Computed values

- K<sub>2</sub>Mn<sub>5</sub>Cl<sub>12</sub> [P2/m]: r2SCAN+U+rVV10 E<sub>form</sub> -1.72 eV/atom
- In<sub>3</sub>VF<sub>6</sub> [P1]: r2SCAN+U ρ<sub>calc</sub> 4.70 g/cm^3, ΔE vs. competing phases 52 meV/atom
- calcite-type FeBO<sub>3</sub>, start: r²SCAN: DFT (r2SCAN) band gap of the r2SCAN starting point for G0W0 1.75 eV
- TmNiBe<sub>2</sub> [Cmcm]: PBE bulk elastic modulus 91 GPa
- KUWO<sub>6</sub> [P4/nmm]: r2SCAN+U atomic volume 15.1 A^3/atom
- ScHI [R-3m]: vdW-DF3-opt2 computed band gap E<sub>g</sub> of an isolated single layer 0.00 eV
- ScVO(BO<sub>3</sub>) [Pnma]: r²SCAN E<sub>form</sub> -2.96 eV/atom
- LaPt2Al [P63/mmc]: the RPA on formation and cohesion (on PBEsol's orbitals) energy of formation from the elements within the RPA -1.10 eV/atom
- WBr₂Cl₂ [P2/c, monoclinic]: r²SCAN E<sub>form</sub> -0.77 eV/atom
- cubic perovskite CsCaF3 [Pm-3m]: HSE06 computed minimum direct band gap 9.37 eV
- Zn<sub>2</sub>SiTe<sub>4</sub> [I-42m]: r2SCAN+rVV10 net magnetic moment μ 0.00 Bohr magnetons per atom
- MgOs [P4/mmm]: r²SCAN (remark: the magnetic order is undecided) net magnetic moment μ 0.40 Bohr magnetons per atom
- AgPN<sub>2</sub> [I-4m2]: r2SCAN+rVV10 ρ<sub>calc</sub> 5.98 g/cm^3, ΔE vs. competing phases 214 meV/atom, atomization energy per atom 4.18 eV/atom
- Rb<sub>2</sub>TlLu<sub>2</sub>F<sub>9</sub> [P-3m1]: HSE06 computed minimum direct band gap 6.70 eV, ρ<sub>calc</sub> 5.29 g/cm^3, ΔE vs. competing phases 85 meV/atom
- CuAlGeS<sub>4</sub> [Imma]: r²SCAN net magnetic moment μ 0.00 Bohr magnetons per atom
- CaU2O6 [C2/c]: r²SCAN ρ<sub>calc</sub> 8.71 g/cm^3, atomization energy per atom 6.91 eV/atom
- AlOF [Pnma]: HSE06 computed band gap 7.30 eV
- CaLa<sub>4</sub>Si<sub>3</sub>O<sub>13</sub> [P6<sub>3</sub>]: r²SCAN E<sub>form</sub> -3.57 eV/atom
- CsLiWO4 [I-4]: r²SCAN atomic volume 22.0 A^3/atom
- YC12I [P3]: r2SCAN+rVV10 E<sub>form</sub> -0.17 eV/atom
- SrI2 [Fm-3m]: r²SCAN ρ<sub>calc</sub> 4.36 g/cm^3, atomization energy per atom 3.34 eV/atom [lab value: SrI2 (Pbca): density = 4.41 g/cm³, cohesive energy = 3.23 eV per atom (heats of formation)]
- LiFeS<sub>2</sub> [I-42d], transition: Néel: r2SCAN fit to orders, mean field MFA antiferromagnetic transition temperature T_N by energy-mapping analysis 1907 K
- BaCl2·2H2O [P4/nmm]: r²SCAN ρ<sub>calc</sub> 3.11 g/cm^3, ΔE vs. competing phases 31 meV/atom, atomization energy per atom 3.84 eV/atom [lab value: BaCl2(H2O)2 (monoclinic, P21/c): density = 3.097 g/cm³]
- KPd2O3 [R-3m]: HSE06+D3 E<sub>form</sub> -0.79 eV/atom
- Zr<sub>2</sub>Cu [I4/mcm]: r²SCAN atomic volume 19.0 A^3/atom [lab value: Zr2Cu (I4/mmm): volume = 19.33 Å³/atom (diffraction)]
- La<sub>4</sub>Co<sub>4</sub>O<sub>11</sub> [Pm]: r2SCAN+U max. atomic moment 2.47 μ_B, volume magnetization μ<sub>0M</sub> 0.00 T, energy gain of the FM state over the most stable alternative spin configuration -35 meV per magnetic atom
- hexagonal Be<sub>3</sub>N<sub>2</sub>: r²SCAN shear modulus G 189 GPa, Young's modulus 442 GPa
- Hg<sub>2</sub>SnS<sub>4</sub> [I-4]: r²SCAN atomic volume 25.9 A^3/atom
- Be<sub>3</sub>Nb<sub>2</sub>S<sub>6</sub> [Pm]: a learned potential, on a structure that the potential relaxed and DFT didn't mean atomic volume of the structure optimised with a machine-learned potential and not with DFT 15.67 A^3/atom, MLIP formation energy (MLIP-relaxed structure, no DFT relaxation) -1.226 eV/atom, MLIP energy above competing phases (MLIP-relaxed structure, no DFT relaxation) 81 meV/atom
- PrTaO<sub>4</sub> [C2/c]: PBE E<sub>form</sub> -3.17 eV/atom
- ScPtZn<sub>2</sub> [Pmmn]: r²SCAN net magnetic moment μ 0.00 Bohr magnetons per atom
- Rb<sub>3</sub>Fe<sub>2</sub>O<sub>6</sub> [P1]: r2SCAN+U E<sub>form</sub> -1.45 eV/atom